Simulation summary

compound & space group & case & theory & remark & result & observed \\
\hline
2H-zinc selenide & - & - & CHGNet 0.3.0 (machine-learned potential) & - & cell volume per atom 23.7 Å³ per atom & volume 22.39 Å³/atom (diffraction) \\
Ge$_{2}$Hf$_{2}$NiPt & P$\bar{4}$m2, #115 & - & PBE & doubtful: the gap is so narrow that the bands may be inverted & electron band mass 0.67 mₑ & - \\
N$_{3}$Ta$_{2}$Zr & P$\bar{6}$2m, #189 & at the lattice parameters of Ta$_{2}$NbN$_{3}$ & PET-OMAD-S (machine-learned potential) & without LO-TO splitting & highest Γ-point phonon frequency 759 cm⁻¹ & - \\
FeB-type titanium monoboride & - & +1.6% (001) biaxial strain & PBEsol & - & a-axis length 6.158 Å; b-axis length 3.083 Å; unit-cell parameter c 4.501 Å; mass density 4.562 g/cm³; average nearest-neighbour interatomic distance 2.086 Å; shortest bond length from Ti to its first coordination sphere 2.345 Å & TiB (Pnma): a = 6.12, b = 3.06, c = 4.56 Å (diffraction, on the paper's own axes); unstrained TiB (Pnma): density 4.5 g/cm³ \\
TiSi & Cmmm & +2.4% biaxial strain in the (100) plane & PET-OMAD-S (machine-learned potential) & - & cell volume per atom 14.4 Å³ per atom & - \\
Cd$_{3}$SSe$_{2}$ & I$\bar{4}$m2, #119 & - & r2SCAN & - & elastic stiffness constant C$_{33}$ 66.57 GPa; elastic stiffness constant C$_{44}$ 23.47 GPa; VRH Poisson's ratio 0.368; longitudinal wave velocity of the polycrystalline aggregate 3.800 km s⁻¹; transverse sound velocity v$_{t}$ of the polycrystalline aggregate 1.734 km s⁻¹; Debye temperature from elastic constants 192.7 K & - \\
SeTeW & Pm, #6 & -1% (001) biaxial strain & optB88-vdW & - & average DOS within approximately ±0.4 eV of the Fermi level 0.273 states/eV per atom; energy relative to the unstrained structure 2.613 meV atom⁻¹; mean biaxial stress (tension positive) -1.837 GPa & - \\
tungsten diselenide & - & isolated sheet, strained -1% along both in-plane axes & PBE & - & EA 3.42 eV & - \\
Fe3Pt2Ni3 & P4mm & - & MACE-MPA-0 (machine-learned potential) & - & cell volume per atom 12.7 Å³ per atom & - \\
Ge$_{3}$Mo$_{2}$Si$_{5}$Ta$_{2}$ & Amm2, #38 & - & SCAN & doubtful: it includes the strain energy of another functional's geometry & formation energy per atom -0.29 eV per atom & - \\
PtSi$_{4}$Ti$_{3}$ & Pm, #6 & ε = -4.5% along [001], all other strain components zero & r2SCAN & - & average nearest-neighbour interatomic distance 2.451 Å; shortest bond length from Ti to its first coordination sphere 2.475 Å; distance from Ti to its farthest first-shell neighbor 2.703 Å & - \\
tungsten disulfide & - & isolated sheet & GFN1-xTB (tight binding) & - & calculated minimum direct band gap 2.159 eV & - \\
HfO$_{8}$Ti$_{3}$ & Cmmm, #65 & +0.5% (001) biaxial strain & LDA & - & energy relative to the unstrained structure 0.668 meV atom⁻¹; mean biaxial stress (tension positive) 1.989 GPa & - \\
Al$_{5}$As$_{6}$Ga$_{2}$InP$_{2}$ & Pm, #6 & - & PBE+D4 & - & hole effective mass (harmonic mean over directions) 0.316 mₑ & - \\
Au$_{2}$O$_{3}$Sc$_{2}$Se$_{3}$ & C2, #5 & uniaxial [100] strain of +1% & PBEsol & - & energy relative to the unstrained structure 0.737 meV atom⁻¹; uniaxial stress (+ tensile, − compressive) 1.345 GPa & - \\
C$_{5}$Si$_{4}$Sn & P3m1, #156 & - & PET-MAD-S 1.6 (machine-learned potential) & - & modulus of rigidity (Hill average) 148.8 GPa; aggregate Young's modulus Y (VRH) 356.0 GPa; elastic stiffness constant C$_{11}$ 417.3 GPa; elastic stiffness constant C$_{12}$ 102.5 GPa; elastic stiffness constant C$_{13}$ 59.19 GPa; elastic stiffness constant C$_{33}$ 484.1 GPa & - \\